Computed values

formula & space group & case & theory & remark & result & measured \\
\hline
BaMoSe$_3$ & Pm$\bar{3}$m & - & PET-MAD-S 1.6 (machine-learned potential) & - & K$_0$ 65 GPa & - \\
HfTi4N5 & I4/mmm & +0.75% uniaxial strain along [110] & DFT-PBEsol & - & cell volume per atom 9.8 Å^3/atom & - \\
Ba$_2$Li$_6$In & P$\bar{3}$m1 & uniaxial strain ε = +3% along [0001] & HISS & - & cell volume per atom 30.0 Å^3/atom & - \\
CaGa$_2$Sb & P4/mmm & - & optPBE-vdW & doubtful & average Fermi velocity 6.700 10⁵ m/s & - \\
cinnabar (HgS) & P3$_2$21 & - & HSE06+D3 & - & CBM effective mass 0.54 m_e & HgS (sphalerite, F-43m): electron mass 0.045 m_e \\
Al$_2$TeSe$_2$ & P1 & - & hybrid DFT (HSE06) & - & calculated direct band gap 3.009 eV & - \\
Y$_4$Hf$_3$Zr$_3$O$_{18}$ & Cm & at a pressure of 7.5 GPa & DD-r2SCANH & - & calculated direct band gap 5.319 eV & - \\
YCu$_2$Al$_3$ & P6/mmm & - & rMS-RPBEl & - & calculated energy band gap 0.00 eV & - \\
N-Nb$_2$O$_5$ & - & - & DFT-PBEsol & - & formation energy from the elements -2.71 eV per atom & Nb2O5 (phase not stated): formation enthalpy -455.2 kcal/mol, or -2.82 eV/atom (298 K, combustion calorimetry) \\
Hf2VW3 & P4/mmm & on the lattice of Ta2VW3 & DFT-PBEsol & - & near-Fermi-level density of states (DOS, window half-width ≈ 0.2 eV) 1.251 states/eV per atom & - \\
C$_5$H$_{10}$N$_2$O$_7$P$_2$ & P$\bar{1}$ & at a pressure of 4 GPa & r2SCAN+D4 & - & cell volume per atom 7.9 Å^3/atom & C5H10N2O7P2 (P-1) at ambient pressure: volume 9.14 Å³/atom (298 K, diffraction) \\
Kr & P63/mmc & - & optB86b-vdW & doubtful & harmonic average of the effective mass of holes over crystal directions 3.117 m_e & - \\
HfZrSn$_2$S$_8$ & P2/m & - & HSE06+D3 & - & calculated energy band gap 1.07 eV & - \\
MoNi$_9$As$_2$ & P4/mmm & - & v2-sregTM & - & calculated energy band gap 0.00 eV & - \\
Hg$_3$Mn$_3$Se$_2$Te$_4$ & P3m1 & - & DFT (r2SCAN) & - & calculated energy band gap 0.00 eV & - \\
MnCo$_2$In$_3$ & P4/mmm & - & DFT-PBEsol & - & a-axis length 3.020 Å; cell parameter along the c axis 10.00 Å; mass density 9.417 g/cm3; nearest-neighbor distance averaged over all atoms 2.686 Å & - \\